DFT results

## Sc2InGaS6 [#8]
DFT (PBE) results
calculated band gap E_g: 1.5 eV

## AuBe [#166]
PBEsol+SOC results
calculated band gap E_g: 0.0 eV
experiment: AuBe (P213): band gap = 0 eV (a metal, no gap)

## ordered CoGe0.25Si0.75 [#146], -3.6% equibiaxial strain in (10-10)
DFT (PBE) results
calculated band gap E_g: 0.0 eV

## Cu2Zn3O5 [#160]
r2SCAN meta-GGA results
calculated band gap E_g: 0.0 eV

## Ga2AlBN4 [#6], -3% equibiaxial strain in (001)
GW (G0W0@PBE) results
calculated band gap E_g: 3.4 eV

## Tl2BiSbS4 [#12]
HSE06 hybrid DFT results
calculated band gap E_g: 0.4 eV

## Hf2ZrTiS8 [#111], 10 GPa
GW (G0W0@PBEsol) results
calculated band gap E_g: 1.0 eV

## SrCuSb [#194], uniaxially strained by +2% along [0001], zero transverse strain
revPBE results
remark: doubtful: so small a gap may close between the k-points
calculated band gap E_g: 0.1 eV

## CaFCl [#194]
PBE+D3(BJ) results
calculated band gap E_g: 5.7 eV

## CoAl [#166], -0.5% equibiaxial strain in (0001)
r²SCAN+rVV10 results
calculated band gap E_g: 0.0 eV
experiment: unstrained CoAl (Pm-3m): band gap = 0 eV (metallic, no gap)

## LaAl2C [P6222], on the lattice of LaAl2B
DFT (PBE) results
calculated band gap E_g: 0.0 eV

## MoO3, sheet
revTPSS results
calculated band gap E_g: 2.0 eV

## Co2NiGaN [#123]
DFT (PBEsol) results
calculated band gap E_g: 0.0 eV

## AlBN2 [#156]
GW (G0W0@PBE) results
calculated band gap E_g: 5.7 eV

## PbAl2SnO6 [#225]
r²SCAN+rVV10 results
calculated band gap E_g: 0.0 eV

## In3GaSe4 [Cmmm], -1.5% uniaxial strain along [001]
rev-vdW-DF2 results
calculated band gap E_g: 0.0 eV

## Ga3Al3As2PSb3 [P31c]
PBEsol0 results
calculated band gap E_g: 1.5 eV

## cuprite-type Ag2O, 2 GPa
HSEsol results
calculated band gap E_g: 1.2 eV
experiment: Ag2O (Pn-3m) at ambient pressure: band gap = 1.34 eV (powder, UV-Vis diffuse reflectance)

## CoRu3Si8 [Cmmm]
r2SCAN meta-GGA results
calculated band gap E_g: 0.0 eV

## Al2SeS [P-6m2]
PBE+D3+SOC results
calculated band gap E_g: 1.2 eV

## GeBiInTe4, sheet
DFT (PBEsol) results
calculated band gap E_g: 0.4 eV

## Mg2Hg3Te5 [Imm2]
PBEsol0 results
calculated band gap E_g: 1.6 eV

## epsilon-FeSi [P213]
HSE06 hybrid DFT results
remark: doubtful: the step to a band edge, which was taken from another method's bands, may not hold here
calculated band gap E_g: 1.1 eV
experiment: band gap = 0.06 eV (ε, B20)

## Ag2TaNbO6 [#15]
DFT (PBEsol) results
calculated band gap E_g: 2.1 eV

## Ru2Br3I3 [Amm2], +2.4% biaxial strain in the (100) plane, other dimensions held
PBE+D3(BJ) results
calculated band gap E_g: 0.0 eV

## VSiC2 [#156], same cell size and shape as WSiC2
r2SCAN meta-GGA results
calculated band gap E_g: 0.0 eV

## rhombohedral perovskite KNbO3
GW (G0W0@PBE) results
calculated band gap E_g: 3.8 eV

## alpha-cristobalite SiO2 [#92], +1.5% equibiaxial strain in (001)
HSE03 results
calculated band gap E_g: 7.0 eV
experiment: unstrained SiO2 (phase not stated): band gap = 8.6 eV

## Al7N2P3As2 [#8], 3 GPa
HSE06@PBE results
calculated band gap E_g: 1.6 eV

## Ge2Sc2Te5 [#8]
DFT (PBE) results
calculated band gap E_g: 0.7 eV

## Rb2PbSnBr6 [P4/mmm]
revPBE+D3(BJ) results
calculated band gap E_g: 0.9 eV

## V2TaNbO8 [#6], NM calculation
DFT (PBE) results
calculated band gap E_g: 0.0 eV